{"compound": "SnPtSe4", "space_group": "P-3m1", "method": "rVV10", "remark": "without LO-TO splitting", "maximum zone-center phonon frequency (no LO-TO splitting) [1/cm]": 224}
{"compound": "trigonal selenium", "space_group": "P3₂21", "system": "biaxial ε∥ = -0.8%, (0001) plane", "method": "optB88-vdW", "strain energy per atom [meV/atom]": 0.387, "average in-plane stress (tensile positive) [GPa]": -0.233}
{"compound": "Ni₃Zn₃Sn₂", "space_group": "Pmm2", "method": "LDA", "electronic density of states near the Fermi level (within about 0.2 eV) [states/eV per atom]": 0.449}
{"compound": "antimony(III,V) oxide", "space_group": "Fm-3m", "method": "PBE+D3", "electronic density of states near the Fermi level (within about 0.2 eV) [states/eV per atom]": 0.486, "average Fermi velocity [10⁵ m/s]": 3.729}
{"compound": "ordered ZnS₀.₇₅Te₀.₂₅", "space_group": "Cm", "system": "biaxial ε∥ = -1%, (001) plane", "method": "HSE06@PBE", "theoretical direct band gap [eV]": 1.744}
{"compound": "CoCuAl2", "space_group": "P3m1", "method": "PBEsol", "magnetic moment per atom [μB per atom]": 0.26}
{"compound": "VPtS4", "space_group": "P2/m", "system": "on the lattice of TaPtS4", "method": "PBE+D3(BJ)", "mean nearest-neighbour (NN) spacing [Å]": 2.391, "mean V-site bond distance (CN = 6) [Å]": 2.398}
{"compound": "KMnAs₃O₉", "space_group": "P-6c2", "method": "PBE+U", "magnetic moment per atom [μB per atom]": 0.00}
{"compound": "zinc-blende ZnS", "method": "PBEsol", "atomic volume [Å3/atom]": 19.2, "lab value": "volume = 20.51 Å³/atom (diffraction)"}
{"compound": "InGa4BN6", "space_group": "P3m1", "method": "r2SCAN", "electron effective mass [m_e]": 0.22}
{"compound": "VWO5", "space_group": "I4mm", "system": "at 2.5 GPa", "method": "PBEsol", "atomic volume [Å3/atom]": 16.2}
{"compound": "NbAlC₂", "space_group": "P3m1", "system": "lattice parameters set to NbSiC₂ values", "method": "PBE", "theoretical band gap Eg [eV]": 0.33}
{"compound": "La₂RuAlO₆", "space_group": "P4/mmm", "method": "LDA", "mass per unit volume [g/cm^3]": 7.458, "mean nearest-neighbour (NN) spacing [Å]": 2.042, "cell parameter a [Å]": 3.826, "unit-cell edge length c [Å]": 7.634, "mean Ru-site bond distance (CN = 6) [Å]": 1.938}
{"compound": "2H-MoTe2", "space_group": "P63/mmc", "method": "r2SCAN+rVV10", "atomic volume [Å3/atom]": 25.7, "lab value": "volume = 24.96 Å³/atom (diffraction)"}
{"compound": "ordered Cd₀.₂₅Zn₀.₇₅Se", "space_group": "Amm2", "method": "PBE+D4", "theoretical band gap Eg [eV]": 1.02, "lab value": "Cd0.25Zn0.75Se (alloy, F-43m): band gap = 2.46 eV (film, 15 K, photoluminescence)"}
{"compound": "rock-salt SiC", "space_group": "Fm-3m", "method": "PBEsol", "cell parameter a [Å]": 4.034, "mass per unit volume [g/cm^3]": 4.058, "mean nearest-neighbour (NN) spacing [Å]": 2.017, "lab value": "SiC (mixed 4H and 6H, P63mc): density = 3.21 g/cm³ (ceramic, sintered with 1.5 wt% C added, about 0.6 wt% O in powder)"}
{"compound": "Hf₂Zr₂TiN₅", "space_group": "R-3m", "method": "rev-vdW-DF2", "remark": "doubtful: it includes the strain energy of another functional's geometry", "ΔEf [eV atom⁻¹]": -1.94}
{"compound": "PtLi₄", "space_group": "Im-3m", "method": "revTPSS", "theoretical band gap Eg [eV]": 0.00}
{"compound": "NbO2", "space_group": "I41/a", "method": "HSE03", "theoretical direct band gap [eV]": 1.183}
{"compound": "BaPd₂P₂", "space_group": "P4/mmm", "method": "LAK", "remark": "doubtful", "electronic density of states near the Fermi level (within about 0.2 eV) [states/eV per atom]": 0.277}
{"compound": "Nb₆ZnSn", "space_group": "Pm-3", "method": "MACE-MPA-0 (machine-learned potential)", "ΔEf [eV atom⁻¹]": -0.07}
{"compound": "Fe₄AsPCl₂", "space_group": "P4mm", "system": "ferromagnetic", "method": "vdW-DF-cx", "magnetic moment per atom [μB per atom]": 1.12}
{"compound": "PbSi₃C₂Ge₂", "space_group": "P3m1", "system": "under 4 GPa pressure", "method": "MACE-MPA-0 (machine-learned potential)", "atomic volume [Å3/atom]": 15.9}
{"compound": "TaW₂N₃", "space_group": "Amm2", "method": "revPBE", "electronic density of states near the Fermi level (within about 0.2 eV) [states/eV per atom]": 0.446}